1. InP3 (space group R-3m): DFT-PBEsol density 4.407 g/cc, mean nearest-neighbour distance 2.318 Å, a-axis length 7.432 Å, unit-cell edge length c 9.818 Å, ⟨dNN⟩ (In site, 6-fold coordination) 2.752 Å [experiment: a = 7.449, c = 9.885 Å (X-ray diffraction)]
2. Ag1 Au1 In1 (space group F-43m): DFT-PBEsol (remark: without LO-TO splitting) highest-frequency Γ mode without LO–TO splitting 141 cm⁻¹
3. D022 titanium trialuminide (space group I4/mmm), under 9 GPa pressure: rVV10 calculated band gap 0.00 eV [experiment: TiAl3 (phase not stated) at ambient pressure: band gap = 0 eV (metallic, no gap)]
4. cadmium thiogallate (CdGa2S4): PET-OMAD-S (machine-learned potential) (remark: without LO-TO splitting) highest-frequency Γ mode without LO–TO splitting 354 cm⁻¹ [experiment: highest zone-centre phonon = 363 cm⁻¹ (single crystal, room-temperature Raman)]
5. ordered Hf0.25Zr0.75N (space group I4/mmm): MACE-MPA-0 (machine-learned potential) incompressibility 258 GPa
6. LaScO3 (lanthanum scandium oxide) (space group P-6m2): DFT (LDA) harmonic mean of the directional hole effective masses 1.458 m_e, shear modulus (VRH average) 40.13 GPa, Hill Young's modulus EH 108.7 GPa, elastic stiffness constant C11 164.1 GPa, elastic stiffness constant C12 111.4 GPa
7. BaZn (space group R-3m): DFT-PBEsol incompressibility 24 GPa
8. ordered Sr2.5Ca0.5NBi (space group I4/mmm): PET-OMAD-S (machine-learned potential) shear modulus (VRH average) 42.22 GPa, Hill Young's modulus EH 98.35 GPa, max. Γ phonon freq. (computed cell) 403.5 cm⁻¹, mixing enthalpy with respect to Pm-3m Ca3NBi and Pm-3m Sr3NBi 8.351 meV per atom, νH 0.165, longitudinal wave velocity of the polycrystalline aggregate 4.289 km s⁻¹
9. ordered LiMg0.25Zn0.75As (space group P-43m): DFT-PBEsol atomic volume 17.6 Å^3/atom
10. K1 O2 Sc1 (space group R-3m): PET-MAD-S 1.6 (machine-learned potential) lattice thermal conductivity at 300 K, averaged over x, y and z 9.511 W m⁻¹ K⁻¹, phonon thermal conductivity perpendicular to the c-axis at 300 K 10.27 W m⁻¹ K⁻¹, lattice thermal conductivity in the c direction at 300 K 7.988 W m⁻¹ K⁻¹, direction-averaged lattice contribution to the thermal conductivity at 300 K with every element isotopically pure 9.577 W m⁻¹ K⁻¹
11. beta-cristobalite silicon(IV) oxide (space group I-42d), under 2 GPa pressure: non-SCC DFTB (tight binding) atomic volume 13.0 Å^3/atom [experiment: SiO2 (P3121) at ambient pressure: volume = 12.58 Å³/atom (diffraction)]
12. O3-NaScO2 (space group R-3m), +1% (0001) biaxial strain: DFT-PBEsol a-axis length 3.178 Å, unit-cell edge length c 16.17 Å, density 3.522 g/cc, mean nearest-neighbour distance 2.209 Å, shortest O–neighbor distance in the first coordination shell 2.133 Å, first-shell O bond distance (max.) 2.133 Å [experiment: unstrained NaScO2 (R-3m): a = 3.166, c = 16.27 Å (diffraction)]
13. fcc Ir (space group Fm-3m), +1.5% biaxial strain in the (001) plane: DFT-r2SCAN intrinsic resistivity at 300 K 5.3 uOhm cm [experiment: unstrained Ir (fcc, Fm-3m): resistivity = 4.7 μΩ cm]
14. As1 Bi3 Y4 (space group Pm-3m): DFT-PBEsol incompressibility 64 GPa
15. TiP-type zirconium monoarsenide (space group P6_3/mmc), +1.2% (0001) biaxial strain: DFT-r2SCAN electronic DOS in a window of about ±0.2 eV centered on the Fermi energy 0.340 states/eV per atom, E(ε) − E(0) 3.481 meV per atom, ⟨σ∥⟩ (tension positive) 2.214 GPa
16. AlB2-type ScB2 (space group P6/mmm): DFT-r2SCAN electronic DOS in a window of about ±0.2 eV centered on the Fermi energy 0.281 states/eV per atom, average Fermi velocity 6.304 10⁵ m/s, intraband plasma frequency ωp (isotropic average) 5.587 eV, free-carrier plasma energy in the ab plane 5.715 eV, Drude plasma energy ħω_p along the c axis 5.320 eV, ρ × λ (directional average) 10.56 10⁻¹⁶ Ω m²
17. La4 O4 S1 Se1 (space group C2/m): DFT-PBEsol density 6.170 g/cc, mean nearest-neighbour distance 2.525 Å, a-axis length 15.62 Å, b-axis lattice constant 4.032 Å, unit-cell edge length c 6.984 Å, β (conventional cell) 116.6 deg
18. Na1 Se2 Y1 (space group R-3m), (0001)-plane biaxial strain: -2.4%, cell clamped out of plane: DFT-PBEsol mean nearest-neighbour distance 2.846 Å, shortest Se–neighbor distance in the first coordination shell 2.815 Å, first-shell Se bond distance (max.) 2.940 Å
19. C15 HfZn2 (space group Fd-3m), +0.8% (001) biaxial strain: DFT-PBEsol atomic volume 15.9 Å^3/atom [experiment: unstrained HfZn2 (Fd-3m): volume = 16.34 Å³/atom (diffraction)]
20. La1 Mg2 (space group Fd-3m), constrained to the LaAl2 lattice: DFT-PBEsol calculated band gap 0.00 eV [experiment: unstrained La1 Mg2 (C15, Fd-3m): band gap = 0 eV (a metal, no gap)]
21. rock-salt calcium monoselenide (space group Fm-3m), -1.2% (001) biaxial strain: GLLB-SC calculated band gap 3.85 eV [experiment: unstrained CaSe (NaCl type, Fm-3m): band gap = 3.85 eV (single crystal, 2 K, indirect, X conduction band to Γ valence band)]
22. C1 W1 Zr1 (space group P3m1): DFT-PBEsol (remark: doubtful) phonon-limited basal-plane resistivity at 300 K 138.3 uOhm cm, 300 K lattice-scattering resistivity along c 157.4 uOhm cm, electron-phonon interaction constant lambda 0.472, 300 K electron mean free path 2.432 nm
23. Ag1 Cu1 Rh1 Ru1 (space group F-43m): DFT-PBEsol net magnetic moment μ 0.29 μ_B/atom
24. Ag1 Cu2 Sn1 (space group P-6m2): DFT-PBEsol electronic DOS in a window of about ±0.2 eV centered on the Fermi energy 0.409 states/eV per atom, average Fermi velocity 9.490 10⁵ m/s, elastic stiffness constant C11 101.2 GPa, elastic stiffness constant C12 109.0 GPa, elastic stiffness constant C13 75.29 GPa, elastic stiffness constant C33 154.6 GPa
25. B1 Ga1 In1 N3 (space group Imm2): DFT-r2SCAN atomic volume 10.5 Å^3/atom
26. Hf4CN3 (space group Pm-3m): DFT-r2SCAN (remark: doubtful: it includes the strain energy of another functional's geometry) heat of formation -1.83 eV per atom
27. CuAu-ordered In0.5Ga0.5P, -1.5% (001) biaxial strain: rev-vdW-DF2 E(ε) − E(0) 3.576 meV per atom, ⟨σ∥⟩ (tension positive) -1.643 GPa
28. rutile SnO2 (space group P42/mnm), -3% biaxial strain in the (001) plane, other dimensions held: DFT-r2SCAN calculated direct band gap 2.407 eV [experiment: unstrained SnO2 (tetragonal, P42/mnm): band gap = 3.6 eV]
29. Bi1 Fe1 Nb1 (space group F-43m), constrained to the NbFeSb lattice: DFT (LDA) largest local magnetic moment (spin contribution) 0.000 μB
30. Ru2AlSi (space group P4/mmm), 1 + 1 superlattice: optB86b-vdW atomic volume 12.9 Å^3/atom
31. wurtzite magnesium monosulfide: DFT-PBEsol minimum optical phonon frequency ω_min at the Γ point (imaginary modes negative) 84.62 cm⁻¹, lattice thermal conductivity at 300 K, averaged over x, y and z 29.75 W m⁻¹ K⁻¹, phonon thermal conductivity perpendicular to the c-axis at 300 K 29.50 W m⁻¹ K⁻¹, lattice thermal conductivity in the c direction at 300 K 30.26 W m⁻¹ K⁻¹, direction-averaged lattice contribution to the thermal conductivity at 300 K with every element isotopically pure 31.08 W m⁻¹ K⁻¹
32. TaP (space group I41md), at 4 GPa: DFT-PBEsol shear modulus (VRH average) 125.8 GPa, Hill Young's modulus EH 320.4 GPa, elastic stiffness constant C11 392.1 GPa, elastic stiffness constant C12 200.5 GPa, elastic stiffness constant C13 161.1 GPa, elastic stiffness constant C33 318.2 GPa